PBEsol gives Cu₃Fe₂Ge [#194] an average DOS within approximately ±0.4 eV of the Fermi level of 0.626 states/eV per atom, a spin polarization ratio near the Fermi energy of -47.24 % and a largest single-site spin moment (m_max) of 2.554 Bohr magnetons.
r²SCAN gives MoW₂SiC₄ [#156] an average DOS within approximately ±0.4 eV of the Fermi level of 0.493 states/eV per atom.
SG4 predicts that ordered Sr₀.₂₅Ca₀.₇₅HfSb₂ [#166] (P = 4 GPa) has an average DOS within approximately ±0.4 eV of the Fermi level of 0.255 states/eV per atom.
PBEsol gives ZnNiFe₂C [#123] (++− spin pattern) an average DOS within approximately ±0.4 eV of the Fermi level of 0.838 states/eV per atom, a spin polarization ratio near the Fermi energy of -16.83 %, a largest single-site spin moment (m_max) of 1.560 Bohr magnetons and a total energy with respect to the ferromagnetically initialised state of 11.55 meV per Fe atom.
HSE06 gives Ni₃CoHf₄Si₄ [#25] an average DOS within approximately ±0.4 eV of the Fermi level of 0.250 states/eV per atom.
TASK predicts that Al₃In₂Sc₂Sb₇ [#8] has an average DOS within approximately ±0.4 eV of the Fermi level of 0.358 states/eV per atom.
PBEsol gives Cr₄InCuSe₈ [#216] (parallel spin alignment) an average DOS within approximately ±0.4 eV of the Fermi level of 0.260 states/eV per atom, a spin polarization ratio near the Fermi energy of 74.25 % and a largest single-site spin moment (m_max) of 2.920 Bohr magnetons.
PBEsol+SOC predicts that AlCu₁₄Mn [#123] has an average DOS within approximately ±0.4 eV of the Fermi level of 0.363 states/eV per atom, a largest single-site spin moment (m_max) of 3.650 Bohr magnetons and a maximum on-site orbital magnetic moment (absolute value) of 0.009 Bohr magnetons.
r²SCAN predicts that Ba2CoOsO6 [I4/mmm] (remark: not the ground state) has an average DOS within approximately ±0.4 eV of the Fermi level of 0.642 states/eV per atom, a spin polarization ratio near the Fermi energy of 7.98 % and a largest single-site spin moment (m_max) of 2.778 Bohr magnetons.
r²SCAN gives ordered Sn₀.₂₅Si₀.₇₅ [#156] an average DOS within approximately ±0.4 eV of the Fermi level of 0.091 states/eV per atom.
HSE06 gives GaW₃C₂ [#194] (-2.4% (0001) biaxial strain) an average DOS within approximately ±0.4 eV of the Fermi level of 0.514 states/eV per atom.
r2SCAN+SOC predicts that SrCa3Ir2Ag2N2 [Cmmm] has an average DOS within approximately ±0.4 eV of the Fermi level of 0.375 states/eV per atom and an energy difference ΔE with respect to the Fmmm ordered configuration of -9.851 meV atom⁻¹.
HSE06 predicts that Ni₄Zr₂HfGe₄ [#71] has an average DOS within approximately ±0.4 eV of the Fermi level of 0.298 states/eV per atom.
LDA predicts that Fe₄Ge [#87] (parallel spin alignment) has an average DOS within approximately ±0.4 eV of the Fermi level of 0.882 states/eV per atom, a spin polarization ratio near the Fermi energy of 4.04 % and a largest single-site spin moment (m_max) of 2.002 Bohr magnetons.
r²SCAN gives ordered EuRhAl₄Si₀.₅Ge₁.₅ [#107] (P = 8 GPa) an average DOS within approximately ±0.4 eV of the Fermi level of 0.435 states/eV per atom and a largest single-site spin moment (m_max) of 6.466 Bohr magnetons.
r2SCAN+SOC predicts that VTi₃C₂P₂ [#164] has an average DOS within approximately ±0.4 eV of the Fermi level of 0.426 states/eV per atom.
r²SCAN predicts that Ta4CrW3N4 [I4mm] has an average DOS within approximately ±0.4 eV of the Fermi level of 0.285 states/eV per atom.
PBEsol predicts that MnCr₄AgSe₈ [#216] (-0.8% (001) biaxial strain) has an average DOS within approximately ±0.4 eV of the Fermi level of 0.270 states/eV per atom, a spin polarization ratio near the Fermi energy of 87.53 %, a largest single-site spin moment (m_max) of 3.979 Bohr magnetons, a strain energy Es of 0.742 meV atom⁻¹ and an avg. in-plane stress (+ = tension) of -0.673 GPa.
vdW-DF-cx gives ordered Sc₂Se₀.₂₅S₁.₂₅Te₁.₅ [#6] an average DOS within approximately ±0.4 eV of the Fermi level of 0.165 states/eV per atom.
r²SCAN gives uranium diantimonide [#129] (ε_[100] = +1%, uniaxial) (remark: doubtful: the cells may be in different spin or electronic states, so their differences needn't come from the stated change) an average DOS within approximately ±0.4 eV of the Fermi level of 0.843 states/eV per atom and a largest single-site spin moment (m_max) of 2.161 Bohr magnetons. Experimentally, unstrained USb2 (P4/nmm) has an ordered moment of 1.88 μB (for U).
LDA gives OsMnBaO₆ [#162] an average DOS within approximately ±0.4 eV of the Fermi level of 0.474 states/eV per atom, a spin polarization ratio near the Fermi energy of 26.04 % and a largest single-site spin moment (m_max) of 2.110 Bohr magnetons.
WC predicts that CuLa₂P₂O [#12] (-1% (001) biaxial strain) has an average DOS within approximately ±0.4 eV of the Fermi level of 0.162 states/eV per atom.
optB86b-vdW gives Si₆CSn₄Ge [#1] an average DOS within approximately ±0.4 eV of the Fermi level of 0.097 states/eV per atom.
optB88-vdW predicts that ordered Hf₀.₅Ti₀.₅Tl₂Al₃ [#121] has an average DOS within approximately ±0.4 eV of the Fermi level of 0.461 states/eV per atom.